DFT-HSE06 predicts that CdHgSe2 in R3m has a calculated E_gap of 0.6 eV. As measured, unstrained GeSe (Pnma) has a band gap of 1.2 eV (optical). PBE0@PBE predicts that α-GeSe in Pnma (-4.5% uniaxial strain along [001]) has a calculated E_gap of 1.5 eV. LAK gives GeSn in Fmmm, No. 69 ((001) in-plane biaxial strain of +4.5%) a calculated E_gap of 0.0 eV. Experiment gives AsGa (F-43m) a band gap of 1.4 eV (300 K). DFT (LDA) gives 2H-AsGa a calculated E_gap of 0.4 eV. DFT-PBEsol predicts that CoCuTi2 in P4/mmm, No. 123 ((100) in-plane biaxial strain of +0.5%) has a calculated E_gap of 0.0 eV. Experiment gives CuAl0.5Ga0.5O2 (alloy, R-3m) a band gap of 2.84 eV (optical absorption). GW (G0W0@PBE) gives Cu2GaAlO4 in P-3m1 a calculated E_gap of 2.6 eV. In the lab, unstrained MoS4W (alloy, P63/mmc) shows a band gap of 1.4 eV (photoluminescence at ambient conditions). GW (G0W0@LDA) gives MoS4W in P-6m2, No. 187 ((0001) in-plane biaxial strain of -1.5%) a calculated E_gap of 1.3 eV. rVV10 gives S2Ta3 in Aem2, No. 39 a calculated E_gap of 0.0 eV. PBEsol+D3 gives Al3As2In3P4 in Cm, No. 8 ((010) in-plane biaxial strain of +1.6%) a calculated E_gap of 1.2 eV. DFT-PBEsol gives Cs6OBr4 in R-3c a calculated E_gap of 1.9 eV. PW91 predicts that NbTi in R-3m, No. 166 has a calculated E_gap of 0.0 eV. HSE06@PBE gives a two-dimensional (2D) nanosheet of MoSe4W (constrained to the WMoS4 lattice) a calculated E_gap of 1.9 eV. PBE0 predicts that AlGaSb2 in P3m1, No. 156 has a calculated E_gap of 1.3 eV. rSCAN predicts that Al3AsBiSb in P3m1, No. 156 has a calculated E_gap of 0.3 eV. HSE06@PBE predicts that GeSi3O8 in Cmmm (+1.5% biaxial strain in the (010) plane) has a calculated E_gap of 5.2 eV. When Ba2O6TiZr (alloy, Pm-3m) is measured, the band gap is 3.3 eV (diffuse reflectance). DFT-PBEsol predicts that Ba2O6TiZr in Fm-3m, No. 225 has a calculated E_gap of 2.3 eV. revPBE gives MoN4NbTaW in Pmm2, No. 25 a calculated E_gap of 0.0 eV. DFT-PBE gives a two-dimensional (2D) nanosheet of Se4SnTa (uniaxial Δa/a_0 = +1.5%, with a the shortest lattice vector) a calculated E_gap of 0.0 eV. PBEsol+D3 gives BeCl2 in P-3m1 a calculated E_gap of 5.7 eV. HSE06@PBE gives Al2GaInO6 in R3, No. 146 ((10-10) in-plane biaxial strain of -2.4%) a calculated E_gap of 5.2 eV. DFT-HSE06 gives Si2GeSn in P3m1 (+1.5% biaxial strain in the (0001) plane) a calculated E_gap of 0.0 eV. DFT-PBEsol gives Ba2O6PbTi in Amm2, No. 38 (+6.75% shear deformation between [001] and [010]) a calculated E_gap of 0.6 eV. LDA (VWN) gives ReS4Ti in P-6m2, No. 187 (at 6 GPa) a calculated E_gap of 0.0 eV. rev-vdW-DF2 gives Ga5P2AsSb2 in Cm (-4.5% uniaxial strain along [001]) (remark: doubtful: the gap is so narrow that the bands may be crossed or inverted) a calculated E_gap of 0.1 eV.